{"compound": "Ag7Cu", "space_group": "Fm-3m", "method": "MACE-MPA-0 (machine-learned potential)", "volume [Å³/atom]": 17.4}
{"compound": "tetragonal Y₃Rh₂Ag", "space_group": "#123", "system": "biaxially strained by +1.5% in the (001) plane", "method": "PBEsol", "volume [Å³/atom]": 20.8}
{"compound": "monoclinic BaTaNbO₆", "space_group": "#8", "method": "LDA", "volume [Å³/atom]": 15.0}
{"compound": "GeSi5", "space_group": "Imm2", "system": "at 6 GPa", "method": "PET-OMAD-S (machine-learned potential)", "volume [Å³/atom]": 19.2}
{"compound": "rhombohedral ScAlN₂", "space_group": "#160", "method": "CHGNet 0.3.0 (machine-learned potential)", "volume [Å³/atom]": 12.6}
{"compound": "tetragonal RuS₂", "space_group": "#136", "method": "GAM", "volume [Å³/atom]": 17.7, "experiment": "RuS2 (Pa-3): volume = 14.72 Å³/atom (diffraction)"}
{"compound": "YNiCuSi2", "space_group": "I-4m2", "method": "TM", "volume [Å³/atom]": 14.9}
{"compound": "orthorhombic Hf₂MoN", "space_group": "#71", "method": "LDA", "volume [Å³/atom]": 15.3}
{"compound": "trigonal In₂GaN₃", "space_group": "#164", "system": "at a pressure of 20 GPa", "method": "PET-MAD-S 1.6 (machine-learned potential)", "volume [Å³/atom]": 10.6}
{"compound": "Pd2NiAl3", "space_group": "P4/mmm", "method": "r2SCAN", "volume [Å³/atom]": 13.4}
{"compound": "LiAu5Al", "space_group": "P4/mmm", "method": "r2SCAN", "volume [Å³/atom]": 17.3}
{"compound": "orthorhombic S", "space_group": "#67", "system": "at a pressure of 2 GPa", "method": "LDA", "volume [Å³/atom]": 19.9, "experiment": "S (Fddd) at ambient pressure: volume = 25.76 Å³/atom (298 K, diffraction)"}
{"compound": "tetragonal Ag₂ZnAsS₄", "space_group": "#121", "method": "r2SCAN", "volume [Å³/atom]": 22.2}
{"compound": "Sc3SiTe2", "space_group": "C2/m", "method": "r2SCAN+SOC", "volume [Å³/atom]": 23.9}
{"compound": "Ca2Ta2O7", "space_group": "C2/m", "method": "HSE03+SOC", "volume [Å³/atom]": 16.1, "experiment": "Ca2Ta2O7 (Fd-3m): volume = 12.67 Å³/atom (diffraction)"}
{"compound": "hexagonal FrInTe₂", "space_group": "#194", "method": "r2SCAN+SOC", "volume [Å³/atom]": 38.8}
{"compound": "monoclinic Ba₂MgInAu₄Zn₄", "space_group": "#12", "method": "HSE06", "volume [Å³/atom]": 23.3}
{"compound": "Au2HPS4", "space_group": "P1", "system": "+2% biaxial strain in the (001) plane", "method": "r2SCAN", "volume [Å³/atom]": 24.7}
{"compound": "tetragonal NaLiSeO₄", "space_group": "#82", "method": "r2SCAN", "volume [Å³/atom]": 14.7}
{"compound": "tetragonal SrCa₂LaNi", "space_group": "#123", "method": "HSE06", "volume [Å³/atom]": 36.9}
{"compound": "tetragonal ZnAlBO₄", "space_group": "#82", "method": "B1WC", "volume [Å³/atom]": 10.0}
{"compound": "trigonal CaLaPtCu", "space_group": "#156", "method": "HSE03+SOC", "volume [Å³/atom]": 25.7}
{"compound": "HfTi5C3", "space_group": "P31m", "method": "r2SCAN", "volume [Å³/atom]": 13.8}
{"compound": "InZr2Ti", "space_group": "P4/mmm", "method": "PET-MAD-S 1.6 (machine-learned potential)", "volume [Å³/atom]": 21.4}
{"compound": "KBaAs", "space_group": "F-43m", "method": "PBEsol", "volume [Å³/atom]": 38.2}
{"compound": "orthorhombic Sc₂HfTe₄", "space_group": "#65", "system": "biaxially strained by -1% in the (001) plane", "method": "PBEsol", "volume [Å³/atom]": 26.3}
{"compound": "rhombohedral YAlSe₃", "space_group": "#160", "method": "r2SCAN+rVV10", "volume [Å³/atom]": 24.7}
{"compound": "CuO", "space_group": "P42/mmc", "method": "HSE06", "volume [Å³/atom]": 10.9, "experiment": "CuO (C2/c): volume = 10.13 Å³/atom (diffraction)"}
{"compound": "tetragonal ZrNbMo₂Ge₂", "space_group": "#99", "method": "r2SCAN+SOC", "volume [Å³/atom]": 16.9}
{"compound": "α-quartz SiO₂", "space_group": "#154", "method": "r2SCAN", "volume [Å³/atom]": 12.6, "experiment": "volume = 12.56 Å³/atom (diffraction)"}
{"compound": "rhombohedral CaBi₂ZrO₆", "space_group": "#148", "method": "LDA", "volume [Å³/atom]": 14.6}
{"compound": "CuBS2", "space_group": "I-42d", "method": "rev-vdW-DF2", "volume [Å³/atom]": 14.2}